Computed values

As4Zr3 (space group I-43d, cubic) (uniaxial strain ε = -2.4% along [001]) was studied in WC, where its density of states N(E) averaged over approximately EF ± 0.4 eV equals 0.262 states/eV per atom.
Within SevenNet-l3i5 (machine-learned potential), O9Sr3Ti2Zr (space group P-3m1, trigonal) is found to have a frequency of the lowest Γ-point optical mode (negative values denote imaginary frequencies) of -70.27 cm⁻¹.
As3PRh4V4 (space group Pm, monoclinic) was studied in HISS, where its calculated bandgap equals 0.00 eV.
gallium(II) sulfide (space group R-3m, rhombohedral) was studied in LDA, where its calculated Eg^dir equals 1.429 eV. Experimentally, GaS (3-layer polytype, R-3m) has a band gap of 2.55 eV (film, room-temperature photoluminescence).